DFT results

| compound | space group | case | functional | remark | result | expt. |
|---|---|---|---|---|---|---|
| Be$_{4}$Se$_{3}$O | P$\bar{4}$3m | +1% [110] uniaxial strain | GFN1-xTB (tight binding) | - | atomic volume 14.8 Å³ per atom | - |
| Cu3Au-type TaIr$_{3}$ | - | P = 2 GPa | DFT (LDA) | - | atomic volume 14.3 Å³ per atom | TaIr3 (Pm-3m) at ambient pressure: volume 14.70 Å³/atom (diffraction) |
| CrP$_{4}$ | Immm | - | PBEsol+SOC | - | magnetic moment 0.32 μ_B/atom | - |
| Ag$_{2}$GaBSSe$_{3}$ | P1 | (001)-plane biaxial strain: +1% | DFT-PBEsol | - | atomic volume 20.5 Å³ per atom | - |
| ordered In$_{0.8}$Al$_{0.2}$P$_{0.2}$Sb$_{0.8}$ | R3m | lattice parameters set to Ga$_{4}$AlPSb$_{4}$ values | DFT-PBEsol | - | calculated bandgap 0.00 eV | - |
| AuGa$_{2}$AlAs$_{4}$ | I$\bar{4}$2m | - | PET-OMAD-S (machine-learned potential) | - | softest optical mode frequency at q = 0 (negative if unstable) 45.34 1/cm | - |
| ordered ZnGeP$_{1.5}$Sb$_{0.5}$ | C2 | - | DFT (LDA) | - | formation enthalpy -0.03 eV per atom | - |
| B$_{6}$As$_{5}$N | P31m | - | DFT (LDA) | doubtful: it includes the strain energy of another functional's geometry | BN–BAs mixing energy (P63mc endmembers as reference) 199.3 meV atom⁻¹ | - |